MgVSiO$_4$ (space group P4$_1$22); r2SCAN+U; calculated direct band gap 3.12 eV
Cs2CuGaAs2 (space group Ibam); r2SCAN+rVV10; calculated direct band gap 1.11 eV
Tl$_2$GeO$_3$ (space group P$\bar{1}$); HSEsol; calculated direct band gap 2.66 eV; calculated fundamental gap including spin–orbit effects 2.37 eV; ρ$_{calc}$ 7.76 g/cc; energy above the lowest-energy combination of other phases 14 meV per atom
Rb$_2$KBiO$_3$ (space group P2$_1$3); hybrid DFT (HSE06); calculated direct band gap 4.13 eV; calculated fundamental gap including spin–orbit effects 4.07 eV; ρ$_{calc}$ 4.46 g/cc; energy above the lowest-energy combination of other phases 15 meV per atom
BaAg$_2$GeSeS$_3$ (space group Cm); hybrid DFT (HSE06); calculated direct band gap 1.97 eV; calculated fundamental gap including spin–orbit effects 1.46 eV
Al$_5$Sb$_3$Te$_3$ (space group I2$_1$2$_1$2$_1$); hybrid DFT (HSE06); calculated direct band gap 1.92 eV; calculated fundamental gap including spin–orbit effects 1.64 eV
MgAl$_2$SnAs$_4$ (space group I$\bar{4}$); hybrid DFT (HSE06); calculated direct band gap 1.47 eV
W3Te3Se2S (space group Pnnm); hybrid DFT (HSE06); calculated direct band gap 1.31 eV; calculated fundamental gap including spin–orbit effects 1.15 eV
Mg3In2Cl8 (space group R-3m); hybrid DFT (HSE06); calculated direct band gap 4.23 eV
GaVO4 (space group C2/m); hybrid DFT (HSE06); calculated direct band gap 3.90 eV
KMo$_2$O$_4$F$_5$ (space group C2); HSE06+D3; calculated direct band gap 5.84 eV; calculated fundamental gap including spin–orbit effects 5.77 eV; ρ$_{calc}$ 3.10 g/cc; energy above the lowest-energy combination of other phases 94 meV per atom
MgPdBr$_6$ (space group P$\bar{3}$1c); hybrid DFT (HSE06); calculated direct band gap 2.11 eV; calculated fundamental gap including spin–orbit effects 1.83 eV
BaCa11Si4Se10 (space group P21/m); hybrid DFT (HSE06); calculated direct band gap 1.21 eV; calculated fundamental gap including spin–orbit effects 1.21 eV
TaCu3Po4 (space group P-43m); r2SCANh; calculated direct band gap 2.09 eV; ρ$_{calc}$ 8.81 g/cc; energy above the lowest-energy combination of other phases -67 meV per atom
NaSrLaWReO$_8$(AsO$_4$) (space group I$\bar{4}$); hybrid DFT (HSE06); calculated direct band gap 4.26 eV; ρ$_{calc}$ 5.84 g/cc
bismuth iron garnet (Bi$_3$Fe$_5$O$_{12}$); hybrid DFT (HSE06); calculated direct band gap 3.19 eV
pyrite-type RuTe$_2$; hybrid DFT (HSE06); calculated direct band gap 0.99 eV; calculated fundamental gap including spin–orbit effects 0.68 eV [lab value: band gap = 0.39 eV (single crystal, optical absorption)]
rock-salt MgS (space group Fm$\bar{3}$m); hybrid DFT (HSE06); calculated direct band gap 4.82 eV
MnZr$_3$Se$_7$ (space group P$\bar{3}$); hybrid DFT (HSE06); calculated direct band gap 1.41 eV
SiC (space group P3); hybrid DFT (HSE06); calculated direct band gap 3.29 eV [lab value: SiC (cubic, F-43m): smallest direct gap = 6.0 eV (300 K)]
Zr2Se3S3 (space group Pm); hybrid DFT (HSE06); calculated direct band gap 1.56 eV; calculated fundamental gap including spin–orbit effects 1.42 eV
BaAl$_2$C$_2$ (space group I4/mmm); hybrid DFT (HSE06); calculated direct band gap 1.67 eV; calculated fundamental gap including spin–orbit effects 0.88 eV
Ba$_4$PbO$_6$ (space group R$\bar{3}$c); hybrid DFT (HSE06); calculated direct band gap 3.26 eV; calculated fundamental gap including spin–orbit effects 3.27 eV
CsBI$_4$ (space group F$\bar{4}$3m); hybrid DFT (HSE06); calculated direct band gap 3.07 eV
BeF$_2$ (space group P$\bar{1}$); hybrid DFT (HSE06); calculated direct band gap 10.45 eV
AlTe (space group P6$_3$/mmc); HSE06+D3; calculated direct band gap 2.60 eV; calculated fundamental gap including spin–orbit effects 1.03 eV; ρ$_{calc}$ 4.36 g/cc; energy above the lowest-energy combination of other phases 16 meV per atom
CaGe$_4$O$_9$ (space group P321); hybrid DFT (HSE06); calculated direct band gap 5.19 eV; calculated fundamental gap including spin–orbit effects 5.11 eV
NaAgGeF$_6$ (space group P2$_1$/c); hybrid DFT (HSE06); calculated direct band gap 4.78 eV; calculated fundamental gap including spin–orbit effects 4.68 eV; ρ$_{calc}$ 4.00 g/cc; energy above the lowest-energy combination of other phases 14 meV per atom
La$_2$TiO$_5$ (space group P2$_1$/c); hybrid DFT (HSE06); calculated direct band gap 5.39 eV; ρ$_{calc}$ 5.40 g/cc; energy above the lowest-energy combination of other phases 39 meV per atom [lab value: La2TiO5 (Pnma): density = 5500 kg/m³]
Cs3LiGe4O10 (space group P-421m); hybrid DFT (HSE06); calculated direct band gap 4.66 eV; calculated fundamental gap including spin–orbit effects 4.63 eV; ρ$_{calc}$ 3.93 g/cc; energy above the lowest-energy combination of other phases 15 meV per atom
CuNbO$_4$ (space group I4$_1$md); DFT (r2SCAN); calculated direct band gap 0.46 eV
BeSi$_4$O$_9$ (space group C2); hybrid DFT (HSE06); calculated direct band gap 7.76 eV